YLuAsBi (R3m), (11-20) surface, 8.4 Å film | PBEsol (remark: doubtful) | electronic density of states near the Fermi level (within about 0.2 eV): 0.238 states/eV per atom
NbGa3 (I4/mmm), (100) surface, 7.5 Å film | PBEsol | electronic density of states near the Fermi level (within about 0.2 eV): 0.537 states/eV per atom
Al2NP (R-3m), (10-10) slab, thickness t = 4.6 Å | revPBE (remark: doubtful: the k-mesh, or the interpolation on it, may be too coarse) | electronic density of states near the Fermi level (within about 0.2 eV): 0.309 states/eV per atom
CuZn, slab cut parallel to the (110) plane, thickness ≈ 8 Å, Ni substituted for the outermost Cu | PBE | electronic density of states near the Fermi level (within about 0.2 eV): 0.499 states/eV per atom
Y2C electride, (11-20) slab, thickness t = 9.0 Å | LDA | electronic density of states near the Fermi level (within about 0.2 eV): 1.006 states/eV per atom
LaScTe (P4/nmm), (100) slab, thickness t = 6.7 Å | PBE | electronic density of states near the Fermi level (within about 0.2 eV): 1.337 states/eV per atom
HfN (P63/mmc), (10-10) surface, 8.2 Å film | AM05 | electronic density of states near the Fermi level (within about 0.2 eV): 0.346 states/eV per atom
Ti2CN (Pmmn), (100) slab, thickness t = 6.0 Å | optB88-vdW | electronic density of states near the Fermi level (within about 0.2 eV): 0.564 states/eV per atom
TaW, slab cut parallel to the (100) plane, thickness ≈ 8 Å, Nb substituted for the outermost Ta | PBE | electronic density of states near the Fermi level (within about 0.2 eV): 1.065 states/eV per atom
PdGa2Al2Ge (R3m) | PBE | electronic density of states near the Fermi level (within about 0.2 eV): 0.300 states/eV per atom
FeCl2 (R-3m) | rev-vdW-DF2 | electronic density of states near the Fermi level (within about 0.2 eV): 0.805 states/eV per atom | average Fermi velocity: 1.501 10⁵ m/s | spin polarization near E_F: -100 % | largest local magnetic moment (spin contribution): 3.498 Bohr magnetons [experiment: ordered moment = 4.5 μB (for Fe, neutron diffraction)]
TiSi (Fm-3m) | PBEsol | electronic density of states near the Fermi level (within about 0.2 eV): 0.311 states/eV per atom | average Fermi velocity: 3.400 10⁵ m/s
Li2GaPTe, (110) film, about 10 Å thick (on the ordered crystal's own axes), with Ag for the outermost Li | r2SCAN | electronic density of states near the Fermi level (within about 0.2 eV): 0.271 states/eV per atom
FeCo5 (P-6m2), (11-20) slab, thickness t = 7.4 Å | PBEsol | electronic density of states near the Fermi level (within about 0.2 eV): 0.939 states/eV per atom | largest local magnetic moment (spin contribution): 2.844 Bohr magnetons
beta-CoAl, (110) slab, thickness t = 10.0 Å | PBE | electronic density of states near the Fermi level (within about 0.2 eV): 0.617 states/eV per atom
Ta2NbC3 (Immm), (001) surface, 9.5 Å film | MS2 | electronic density of states near the Fermi level (within about 0.2 eV): 0.374 states/eV per atom
Hf4CN (Cmmm), (100) surface, 15.2 Å film | PBEsol | electronic density of states near the Fermi level (within about 0.2 eV): 0.602 states/eV per atom
B20 CrSi | LDA | electronic density of states near the Fermi level (within about 0.2 eV): 1.049 states/eV per atom
Hf2Ta3 (C2/m), (100) surface, 6.9 Å film | LDA | electronic density of states near the Fermi level (within about 0.2 eV): 1.307 states/eV per atom
PtPdSi (F-43m) | PBEsol | electronic density of states near the Fermi level (within about 0.2 eV): 0.479 states/eV per atom | average Fermi velocity: 6.195 10⁵ m/s
WMoN (I-4m2), (100) slab, thickness t = 8.5 Å | PBE | electronic density of states near the Fermi level (within about 0.2 eV): 0.537 states/eV per atom
Pb, slab cut parallel to the (0001) plane, ≈12-Å-thick layer | PBEsol (remark: doubtful) | electronic density of states near the Fermi level (within about 0.2 eV): 0.604 states/eV per atom
Au2AgPd (P-6m2), (11-20) surface, 4.3 Å film | PBE | electronic density of states near the Fermi level (within about 0.2 eV): 0.653 states/eV per atom
CoNiCu (Imm2) | PBEsol | electronic density of states near the Fermi level (within about 0.2 eV): 1.241 states/eV per atom | average Fermi velocity: 2.247 10⁵ m/s | spin polarization near E_F: -73.85 % | largest local magnetic moment (spin contribution): 1.689 Bohr magnetons